At the non-SCC DFTB (tight binding) level, SiO2 (space group C2/c) (-3% uniaxial strain along [010]) shows a volume of 13 Å³/atom. In the lab, unstrained SiO2 (C2/c) shows a volume of 17.22 Å³/atom (diffraction). According to MACE-MPA-0 (machine-learned potential), ZrMnO3 (space group R3c, No. 161) (biaxially strained by -3% in the (0001) plane) has a volume of 13 Å³/atom. At the r²SCAN level, Al3Pt2 (space group P-3m1, No. 164) (biaxially strained by -2.4% in the (0001) plane) shows a volume of 15 Å³/atom. According to PBEsol, Sn3GeSi2N8 (space group Pm, No. 6) (biaxially strained by +3% in the (001) plane) has a volume of 14 Å³/atom. According to LDA, GaInAsSb (space group R3m) has a volume of 28 Å³/atom. According to SevenNet-0 (machine-learned potential), Sn5C3 (space group R3m, No. 160) (pressure: 2 GPa) has a volume of 19 Å³/atom. According to rev-vdW-DF2, TaScP2Cl2 (space group P-6m2, No. 187) has a volume of 19 Å³/atom. According to PBE, elpasolite CLLC (space group Fm-3m, No. 225) (pressure: 1.5 GPa) has a volume of 30 Å³/atom. At the MACE-MPA-0 (machine-learned potential) level, Al4PAs2Sb (space group R3m) (+1% uniaxial strain along [0001]) shows a volume of 24 Å³/atom. At the PBE level, B2 AuMn (space group Pm-3m, No. 221) (biaxially strained by -3% in the (111) plane) shows a volume of 16 Å³/atom. According to MACE-MPA-0 (machine-learned potential), Ge6Sn2Se7Te (space group Pm) (+1.5% biaxial strain in the (001) plane) has a volume of 26 Å³/atom. According to PBE, SnGe (space group P6_3mc, No. 186) has a volume of 30 Å³/atom. At the PBE level, CuAu-ordered AlGaAs2 (space group P-4m2) (-3% biaxial strain in the (110) plane) shows a volume of 23 Å³/atom. According to PET-OMat-S (machine-learned potential), LiNa2CuTe2 (space group P-6m2) has a volume of 25 Å³/atom. According to RPBE, HfWO4 (space group Pnc2, No. 30) has a volume of 12 Å³/atom. According to EAM (force field), Al5W3 (space group P4/mmm, No. 123) has a volume of 17 Å³/atom. At the r²SCAN level, In4AsN3 (space group P-43m) shows a volume of 18 Å³/atom. At the revPBE level, rutile TiO2 (space group P42/mnm) (+1% biaxial strain in the (001) plane) shows a volume of 11 Å³/atom. Experiment gives unstrained TiO2 (P42/mnm) a volume of 10.39 Å³/atom (diffraction). At the r²SCAN level, Ru4GeSi3 (space group R3) (+2% biaxial strain in the (0001) plane) shows a volume of 14 Å³/atom. According to MEAM (force field), Ti (space group P6/mmm) has a volume of 17 Å³/atom. In experiments on Ti (P63/mmc), the volume is 17.64 Å³/atom (diffraction). According to r²SCAN, GeSiO4 (space group Ima2, No. 46) has a volume of 20 Å³/atom. According to SevenNet-l3i5 (machine-learned potential), InAlSb2 (space group Pmn21) (-0.75% biaxial strain in the (100) plane) has a volume of 33 Å³/atom. At the PBEsol level, LiNa2S3 (space group Amm2, No. 38) (biaxially strained by +2% in the (001) plane) shows a volume of 21 Å³/atom. According to PBEsol, MoHfN2 (space group P-3m1, No. 164) has a volume of 11 Å³/atom.